First-principles data

Q: What does r²SCAN+U give for Zn2V4O9 [C2/c]?
A: The average volume per atom is 10 Å^3/atom.

Task: estimate the r²SCAN result for lithium magnesium germanate [Pmn2<sub>1</sub>].
Answer: average volume per atom 11 Å^3/atom

Task: estimate the r²SCAN result for B<sub>4</sub>NbTa<sub>2</sub> [Immm].
Answer: average volume per atom 10 Å^3/atom

Task: estimate the r²SCAN result for Ag<sub>3</sub>O<sub>4</sub>Sb [P4<sub>1</sub>22].
Answer: average volume per atom 14 Å^3/atom

Task: estimate the PBE0 result for HfO<sub>3</sub>Zn [R-3c].
Answer: average volume per atom 12 Å^3/atom

Q: What does HSE give for ordered AlAs<sub>0.5</sub>P<sub>0.5</sub> [P-4m2]?
A: The average volume per atom is 22 Å^3/atom.

In the lab, Ba3Ge2N2 (P21/m) shows a volume of 25.83 Å³/atom (diffraction).
Q: What does r²SCAN give for Ba<sub>3</sub>Ge<sub>2</sub>N<sub>2</sub> [P2<sub>1</sub>/m]?
A: The average volume per atom is 26 Å^3/atom.

In the lab, K2NiP2 (Cmcm) shows a volume of 24.76 Å³/atom (diffraction).
Q: What does HSE give for K<sub>2</sub>NiP<sub>2</sub> [Cmcm]?
A: The average volume per atom is 25 Å^3/atom.

Q: What does r²SCAN0 give for pyrochlore Y2Hf2O7 [Fd-3m]?
A: The average volume per atom is 13 Å^3/atom.

Q: What does r²SCAN+rVV10 give for Rh<sub>4</sub>Sb<sub>2</sub>Sr [P4<sub>2</sub>/mnm]?
A: The average volume per atom is 19 Å^3/atom.

Task: estimate the r²SCAN+U result for MnAlSbO5 [Pbam].
Answer: average volume per atom 11 Å^3/atom

Q: What does r²SCAN+rVV10 give for Mn3Pd7 [C2/m]?
A: The average volume per atom is 15 Å^3/atom.

Q: What does r²SCAN give for Cu<sub>3</sub>S<sub>8</sub>Ta<sub>2</sub>Tl<sub>3</sub> [C2]?
A: The average volume per atom is 25 Å^3/atom.

Q: What does r²SCAN give for GaLaZn [C2/m]?
A: The average volume per atom is 23 Å^3/atom.

Task: estimate the HSE result for kesterite Ag<sub>2</sub>GeS<sub>4</sub>Zn.
Answer: average volume per atom 22 Å^3/atom

Task: estimate the r²SCAN+rVV10 result for ordered SiSe<sub>0.75</sub>S<sub>0.25</sub> [Pmn2<sub>1</sub>].
Answer: average volume per atom 20 Å^3/atom

Q: What does r²SCAN give for HgNSc<sub>2</sub> [Cmcm]?
A: The average volume per atom is 16 Å^3/atom.

As measured, PbSeO4 (P21/c) has a volume of 14.95 Å³/atom (diffraction).
Task: estimate the r²SCAN result for monazite-type lead selenate.
Answer: average volume per atom 15 Å^3/atom

Task: estimate the r²SCAN result for GeLa<sub>2</sub>Pt [P2<sub>1</sub>/m].
Answer: average volume per atom 27 Å^3/atom

Q: What does r²SCAN give for CoGa<sub>8</sub>Lu<sub>2</sub> [P4/mmm]?
A: The average volume per atom is 17 Å^3/atom.

Experimentally, LaFe3(BO3)4 (R32) has a volume of 10.09 Å³/atom (diffraction).
Q: What does r²SCAN+U give for huntite-type lanthanum iron borate?
A: The average volume per atom is 10 Å^3/atom.

Measurements on MgTi2O5 (Cmcm) find a volume of 11.37 Å³/atom (diffraction).
Task: estimate the r²SCAN+U result for magnesium dititanate [C2/c].
Answer: average volume per atom 11 Å^3/atom

Task: estimate the r²SCAN result for Ge<sub>8</sub>Ni<sub>5</sub>Sc<sub>9</sub> [Immm].
Answer: average volume per atom 17 Å^3/atom

Experiment gives AuPbY (F-43m) a volume of 25.39 Å³/atom (diffraction).
Q: What does r²SCAN give for MgAgAs-type AuPbY?
A: The average volume per atom is 26 Å^3/atom.

Task: estimate the rev-vdW-DF2 result for Al<sub>2</sub>Mg<sub>2</sub>Se<sub>5</sub> [P-3m1].
Answer: average volume per atom 23 Å^3/atom

Task: estimate the r²SCAN result for ScFe4Si2 [Pnnm].
Answer: average volume per atom 13 Å^3/atom

Q: What does r²SCAN+rVV10 give for Ag2InGaS4 [I-4]?
A: The average volume per atom is 23 Å^3/atom.

Q: What does r²SCAN give for Hf<sub>2</sub>Zn [I4/mmm]?
A: The average volume per atom is 20 Å^3/atom.

Q: What does r²SCAN+U give for N<sub>4</sub>SnSr<sub>4</sub> [P-1]?
A: The average volume per atom is 19 Å^3/atom.

Task: estimate the r²SCAN result for Cu<sub>2</sub>Sn<sub>2</sub>Y [P4/nmm].
Answer: average volume per atom 20 Å^3/atom

Q: What does r²SCAN give for BaCu2Al3 [P6/mmm]?
A: The average volume per atom is 19 Å^3/atom.

Q: What does r²SCAN+rVV10 give for La<sub>3</sub>LiSe<sub>4</sub> [Pm-3m]?
A: The average volume per atom is 27 Å^3/atom.